Simulation summary

| formula | space group | system | method | mean atomic volume [Å³ per atom] | observed |
|---|---|---|---|---|---|
| rhombohedral Ga2YLaO6 | R32 | - | MACE-MPA-0 (machine-learned potential) | 12 | - |
| rhombohedral AgCo | R-3m | uniaxial strain ∥ [0001]: +2.25% | DFT (LDA) | 13 | - |
| AlB2-type NbB2 | P6/mmm | ε_biax = -1.2% in the (0001) plane | optB88-vdW | 9 | - |
| tetragonal NbTiSr2O6 | P4/mmm | - | DFT-r2SCAN | 13 | - |
| monoclinic Au5In3O4 | C2/m | under 5 GPa | DFT-PBE | 17 | - |
| cubic ScB12 | Fm-3m | ε_biax = -2.25% in the (110) plane | DFT-PBEsol | 7 | unstrained ScB12 (Fm-3m): volume 7.80 Å³/atom (diffraction) |
| D023 Al3Zr | - | ε_biax = -1% in the (001) plane | DFT-PBEsol | 17 | unstrained Al3Zr (I4/mmm): volume 17.26 Å³/atom (diffraction) |
| orthorhombic HgCu2SiTe4 | Aem2 | - | DFT-r2SCAN | 28 | - |